{"formula": "β-CdTeO3", "sg": "#62", "xc": "vdW-DF3-opt2", "lattice constant a [Å]": 7.406, "lattice constant b [Å]": 14.505, "lattice constant c [Å]": 11.082, "experimental value": "a = 7.458, b = 14.522, c = 11.046 Å (293 K, diffraction, on the paper's own axes)"}